Simulation summary

| crystal | symmetry | method | volume [Å³/atom] | lab value |
|---|---|---|---|---|
| B4C (boron carbide) | Cm, No. 8 | SCAN | 7.2 | - |
| GaNb4S8 | F-43m | BLYP | 20.9 | volume = 19.15 Å³/atom (50 K, diffraction) |
| rock-salt KCl | Fm-3m | AM05 | 31.9 | volume = 31.15 Å³/atom (diffraction) |
| La2O2Te (lanthanum oxytelluride) | I4/mmm, No. 139 | optB88-vdW | 22.3 | volume = 22.13 Å³/atom (diffraction) |
| CsSbSe2 | P21/c, No. 14 | rVV10 | 36.3 | volume = 35.65 Å³/atom (diffraction) |
| intermetallic LaIr2 | Fd-3m, No. 227 | HSE06 | 18.8 | volume = 18.92 Å³/atom (diffraction) |
| PrPt | Pnma | r2SCAN-L | 24.9 | - |
| PbO-type iron monotelluride | - | r2SCAN+D4 | 25.6 | FeTe (P63/mmc): volume = 17.67 Å³/atom (diffraction) |
| PbF2 | Fm-3m | optB88-vdW | 17.6 | volume = 18.02 Å³/atom (diffraction) |
| rutile-type manganese difluoride | - | BEEF-vdW | 13.9 | volume = 13.10 Å³/atom (diffraction) |
| tetragonal scheelite bismuth orthovanadate | - | HSE06 | 12.7 | BiVO4 (Pbcn): volume = 13.51 Å³/atom (diffraction) |
| Yb | Fm-3m | r2SCAN0 | 43.4 | Yb (P63/mmc): volume = 41.63 Å³/atom (diffraction) |
| rhombohedral perovskite praseodymium aluminate | - | r2SCAN+rVV10 | 10.7 | volume = 10.78 Å³/atom (diffraction) |
| BaGa4Se7 (BGSe) | Pc, No. 7 | vdW-DF3-opt2 | 26.4 | volume = 26.01 Å³/atom (93 K, diffraction) |
| rocksalt barium telluride | - | LDA | 40.5 | volume = 42.62 Å³/atom (diffraction) |
| potassium indium sulfide (KInS2) | C2/c, No. 15 | BLYP | 31.2 | volume = 27.91 Å³/atom (diffraction) |